Computed values

Q: What does MS-PBEl give for Ta-site Bi (Bi_Ta) in Ta-Cr compound TaCr2 in Fd-3m (sublattice concentration 1/8)?
A: The energy of substitution is 2.10 eV.

Q: What does PBEsol give for a (100)-oriented surface of Ag-Sn compound Ag8Sn3 in C2/m (thickness t = 9.1 Å)?
A: The γ_surf is 0.93 J m⁻².

Task: estimate the HSE06 result for a (101)-oriented surface of Rb2TeBr4I2 in I4/m (thickness t = 12.7 Å).
Answer: calculated electronic band gap 2.64 eV

Q: What does PBEsol give for neutral antisite Ge on the Si sublattice (Ge_Si) (site 4 of 6) in SnGeSi6 in P3m1 (relative to the pure elements, supercell of 32 atoms)?
A: The formation enthalpy is -0.02 eV.

Q: What does r2SCAN give for a (10-11)-oriented surface of Co-Al compound Co2Al3 in R-3m (thickness t = 9.4 Å)?
A: The WF is 4.25 eV.

Q: What does TASK give for Cs2AuH5 in I4mm?
A: The hole conductivity effective mass (directional harmonic mean) is 1.956 m0.

Q: What does HSE06 give for the niobium vanadium oxide NbVO5 in P21/m?
A: The calculated direct band gap is 3.825 eV.

Task: estimate the HSE06 result for ZrTiZnGa in I-4m2.
Answer: calculated electronic band gap 0.00 eV

Q: What does HISS give for a sheet of NaSnBr3 in Cmc21 (1 layer)?
A: The conduction band minimum below the vacuum level is 3.75 eV.

When bulk ZrSe2 (P-3m1) is measured, the smallest direct gap is 1.61 eV.
Q: What does HSE06+D3 give for a two-dimensional (2D) nanosheet of zirconium selenide ZrSe2 in P63mc (3-layer stack)?
A: The calculated direct band gap is 1.804 eV and the hole conductivity effective mass (directional harmonic mean) is 0.197 m0.

Task: estimate the HSE06 result for a (11-20)-oriented surface of cadmium mercury telluride CdHgTe2 in P3m1 (thickness t = 9.2 Å).
Answer: γ_surf 0.14 J m⁻²

Q: What does PBEsol give for La2Au4Ag3 in Fmmm?
A: The E_form is -0.49 eV atom⁻¹.

Q: What does PBEsol+DMFT give for a neutral Se vacancy (next to 3 Co and 1 Fe) in CuFeCo4Se8 in I-4m2 (28-atom cell) (remark: not the ground state)?
A: The largest lasting magnetic moment of any d shell in the paramagnetic regime is 2.969 μB and the highest instantaneous on-site magnetic moment of the d electrons is 3.059 μB.

Task: estimate the OFR2 result for a neutral missing S atom (v_S) (site 2 of 5) in cadmium mercury zinc sulfide CdHg3ZnS5 in Cm (30 atoms per supercell).
Answer: calculated largest energy gap near the Fermi level 0.557 eV and calculated occupied-unoccupied gap 0.557 eV

Q: What does HSE06 give for a neutral missing Pb atom (v_Pb) (next to 4 S and 2 Se) in Pb4S3Se in P-1 (relative to the pure elements, supercell of 32 atoms) (remark: doubtful: it includes the strain energy of another functional's geometry)?
A: The formation enthalpy is 2.73 eV.

Task: estimate the PET-OMat-S (machine-learned potential) result for Hf-site Ti (Ti_Hf) in Hf-Zr-Zn compound HfZrZn4 in F-43m (sublattice concentration 1/4).
Answer: energy of substitution 0.04 eV

Task: estimate the PBEsol result for the yttrium scandium sulfide YSc5S6 in C2/m.
Answer: N(E) within ~0.4 eV of EF 0.509 states/eV per atom, isotropic shear modulus μ (Hill approximation) 54.61 GPa, Hill-averaged Young's modulus 140.3 GPa, isotropic Poisson ratio (VRH) 0.284, aggregate compressional wave velocity VP 6.752 km s⁻¹ and isotropic aggregate VS 3.706 km s⁻¹

Q: What does PBEsol give for the (100) surface of Ti2Si in I4/mcm (9.1 Å film)?
A: The WF is 3.08 eV.

Q: What does HSE06 give for Ir-site Rh (Rh_Ir) (next to 6 Al, 4 Ir, 2 Ru and 2 Ti) in Ti-Ru-Ir-Al compound Ti2Ru3Ir3Al4 in Imm2 (sublattice concentration 1/6)?
A: The N(E) within ~0.4 eV of EF is 0.178 states/eV per atom.

Task: estimate the LDA result for a neutral missing Sb atom (v_Sb) in HSbS2 in P-1 (32 atoms per supercell).
Answer: total spin magnetic moment of the cell 0.963 μB and highest spin magnetic moment among all atomic sites 0.190 μB

Q: What does PBEsol give for a (001)-cut slab of lanthanum iridium germanide LaIrGe2 (about 9 Å thick, with copper in place of the outermost iridium)?
A: The WF is 3.88 eV.

Task: estimate the r2SCAN result for a (010)-oriented surface of La-Y-Ni-Cu compound LaYNiCu in Amm2 (thickness t = 5.6 Å).
Answer: N(E) within ~0.2 eV of EF 0.896 states/eV per atom

Q: What does PBEsol give for a (110) film of CuAu5Sn4 (about 12 Å thick, with Ag for the outermost Sn)?
A: The average nearest-neighbor distance is 2.663 Å, the thickness between the outermost atoms is 9.837 Å and the nearest-neighbor distance between a substituted site and the rest of the film is 2.713 Å.

Task: estimate the r2SCAN result for a (10-10)-cut slab of Ca-Zn-Pb compound CaZnPb (about 12 Å thick, with indium in place of the outermost zinc).
Answer: N(E) within ~0.2 eV of EF 0.480 states/eV per atom

Task: estimate the PBEsol+DMFT result for O-site N (N_O) (1-fold site) in CuSeO4 in Pnma (sublattice concentration 1/32).
Answer: largest lasting magnetic moment of any d shell in the paramagnetic regime 0.950 μB and highest instantaneous on-site magnetic moment of the d electrons 1.030 μB

Q: What does PBEsol give for a (100)-oriented surface of Nb-Au compound NbAu in Cmme (thickness t = 7.2 Å)?
A: The WF is 4.48 eV.

Q: What does r2SCAN give for a neutral Zn vacancy (next to 3 Cu and 5 Zn) in La3Cu4Zn7 in C2/m (28-atom cell, from the pure elements)?
A: The formation enthalpy is 1.36 eV.

Task: estimate the r2SCAN result for the (010) surface of Sc3Ta2NbC6 in C2/m (9.5 Å film).
Answer: γ_surf 3.21 J m⁻²

Task: estimate the PET-MAD-S 1.6 (machine-learned potential) result for Pb3TeSeBr2 in P-1.
Answer: E_form -0.83 eV atom⁻¹

Q: What does r2SCAN give for a (001)-oriented surface of Pt-Cu-Zn compound PtCuZn3 in C2/c (thickness t = 4.3 Å)?
A: The average nearest-neighbor distance is 2.594 Å, the film thickness (nucleus to nucleus) is 2.563 Å and the shortest nearest-neighbor distance is 2.580 Å.

Task: estimate the MS0 result for a neutral O interstitial defect (O_i) in Ca-Mg-La compound CaMgLa2 in P4mm (32 atoms per supercell).
Answer: N(E) within ~0.4 eV of EF 1.096 states/eV per atom

Q: What does r2SCAN give for a (10-11)-oriented surface of Co-Pd-Ni compound Co2PdNi2 in R-3m (thickness t = 8.8 Å)?
A: The magnetic moment per atom is 1.14 Bohr magnetons per atom.